DFT results

Experimentally, unstrained Mg2SiO4 (forsterite, Pnma) has an optical gap of 7.5 eV (single crystal, onset of absorption, possibly excitonic, band gap may be higher, optical transmission).
Q: What does HSE06+D3(BJ) give for trigonal Mg2SiO4 (space group P-3m1, trigonal) (+3% (10-10) biaxial strain)?
A: The computed VBM–CBM gap is 6.22 eV.

Q: What does rev-vdW-DF2 give for trigonal ScBN2 (space group P-3m1, trigonal)?
A: The frequency of the lowest Γ-point optical mode (negative values denote imaginary frequencies) is -65.88 1/cm.

Task: estimate the PBE result for tetragonal Ti2MnRh (space group P4/mmm, tetragonal) (remark: doubtful).
Answer: electronic density of states near the Fermi level (within about 0.2 eV) 0.251 states/eV per atom

Task: estimate the PBE result for orthorhombic Li4TiO4 (space group Cmcm, orthorhombic) (uniaxially strained by +1% along [001], zero transverse strain).
Answer: mean nearest-neighbor separation 1.899 Å, minimum distance from Ti to its nearest neighbors 1.838 Å and longest Ti bond length in the first coordination shell 1.844 Å

Task: estimate the PBE result for trigonal HfWCN (space group P3m1, trigonal).
Answer: electronic density of states near the Fermi level (within about 0.2 eV) 0.388 states/eV per atom and average electron speed at the Fermi level 3.509 10⁵ m/s

Q: What does r2SCAN give for cubic Si4Ge3C (space group P-43m, cubic) (-3% (001) biaxial strain)?
A: The density of states at the Fermi level is 0.034 states/eV per atom, the strain energy per atom is 21.54 meV atom⁻¹ and the mean biaxial stress (tension positive) is -6.638 GPa.

Experimentally, unstrained Bi2Te3 (R-3m) has a volume of 33.87 Å³/atom (diffraction).
Q: What does PBE+D3(BJ) give for rhombohedral Bi2Te3 (space group R-3m, rhombohedral) (+2% (0001) biaxial strain)?
A: The atomic volume is 34.2 Å³/atom.

In the lab, AgNO3 (Pbca) shows a formation enthalpy of -124.4 kJ/mol (298 K).
Task: estimate the PBEsol result for rhombohedral AgNO3 (space group R3m, rhombohedral).
Answer: formation enthalpy -0.29 eV atom⁻¹